Simulation summary

Si5C4Ge (space group No. 119) (uniaxial [001] strain of +1%) was studied in MACE-MPA-0 (machine-learned potential), where its V/N equals 12 Å3/atom.
Within AM05, PtCuAl3 (space group No. 156) ((0001) biaxial strain, ε = -1%) is found to have a V/N of 15 Å3/atom.
Al4SbAs3 (space group P-43m) (+0.75% biaxial strain in the (001) plane) was studied in DFT-r2SCAN, where its V/N equals 25 Å3/atom.
Within DFT (LDA), 1T-tantalum disulfide is found to have a V/N of 18 Å3/atom. In experiments on TaS2 (Fmm2), the volume is 35.06 Å³/atom (diffraction).
RbLaAsCl (space group R3m) (-0.5% biaxial strain in the (0001) plane) was studied in PBE+D3(BJ), where its V/N equals 33 Å3/atom.
Within CHGNet 0.3.0 (machine-learned potential), Co3IrSi8 (space group No. 65) (P = 4 GPa) is found to have a V/N of 13 Å3/atom.
Ta2W3CN4 (space group No. 187) ((11-20) biaxial strain, ε = +1%) was studied in DFT-PBEsol, where its V/N equals 11 Å3/atom.
LiBiWO6 (space group No. 74) was studied in r2SCAN+rVV10, where its V/N equals 16 Å3/atom.